DFT results

Formula  Symmetry  System  Theory  Calculated minimum direct band gap [eV]  expt.
LaScB$_2$O$_6$  R$\bar{3}$, no. 148  +0.75% uniaxial strain along [11-20]  PBE0  7.455  -
YNbO4  P21  -1.6% biaxial strain in the (100) plane  GLLB-SC  4.958  unstrained YNbO4 (C2/c): optical gap 4.3 eV (luminescence excitation spectrum)
SnSO$_5$  Pnma, no. 62  on the lattice of TiSO5  DFT-LDA  0.872  -
wurtzite CdS  -  -  DFT (PBEsol)  1.082  band gap 2.45 eV (wurtzite, direct)
cubic BaZrO3  Pm-3m  +2.4% biaxial strain in the (110) plane, other dimensions held  GW (G₀W₀@PBE)  4.523  unstrained BaZrO3 (cubic perovskite, Pm-3m): smallest direct gap 5.3 eV (Gamma-Gamma)
HfZrS$_4$  P2$_1$/m, no. 11  -  HSE06@PBE  1.928  -
B$_6$N$_5$P  Cm, no. 8  -  HSE06@PBE  3.093  -
ordered In0.25Ga0.25Al0.5N  P-42m  at 2.5 GPa  GW (G₀W₀@PBEsol)  2.804  -
In$_3$AlP$_4$  Pmm2, no. 25  -  DFT (r2SCAN)  1.410  In3AlP4 (alloy, P63mc): band gap 2.05 eV (nanostructure, 300 K, cathodoluminescence)
Ge$_4$SSe$_2$Te  Pm, no. 6  +1% biaxial strain in the (001) plane  GW (G₀W₀@PBE)  1.018  -
PtTe2  -  sheet  hybrid DFT (HSE06)  1.449  -
MgZn$_4$O$_5$  I$\bar{4}$m2, no. 119  -0.75% uniaxial strain along [001]  DFT-LDA  1.050  Zn0.8Mg0.2O (alloy, Fm-3m): smallest direct gap 4.73 eV (film, abstract says band gap)
CdZn4Se5  I-4m2  +0.75% shear strain between [110] and [001]  DFT (PBE)  0.922  Cd0.2Zn0.8Se (alloy, zincblende, F-43m): band gap 2.37 eV (film, 300 K, spectroscopic ellipsometry)
SnSSe  P3m1, no. 156  -  DFT (PBE)  0.879  -
NaAg3Li4S4  P-43m  +2% biaxial strain in the (001) plane  HSEsol  1.921  -
Ba$_2$SnTiO$_6$  Pmm2, no. 25  on the lattice of Sr2SnTiO6  DFT (PBEsol)  2.535  -
Ge4SOSeTe  Pm  -  HSE06@PBE  1.009  -
B7N4P3  R3m  -  GFN1-xTB (tight binding)  1.047  -
Ga5AlP6  C222  -1.2% biaxial strain in the (001) plane  DFT (r2SCAN)  1.899  -
CdZnS$_2$  P3m1, no. 156  -  rSCAN  1.758  -
NaSb  P2$_1$/c, no. 14  -0.8% biaxial strain in the (100) plane  RPBE  0.632  unstrained NaSb (P21/c): band gap 0.82 eV
Bi$_2$Te$_2$S  -  isolated sheet  PBE0@PBE  2.362  -
akimotoite (MgSiO3)  R-3  +3% biaxial strain in the (0001) plane, other dimensions held  HSE06@PBE  7.196  unstrained MgSiO3 (enstatite, Pbca): band gap 8.8 eV (300 K, normal-incidence specular reflectance)
cubic Ca$_3$NAs  -  -  DFT (PBE)  0.719  -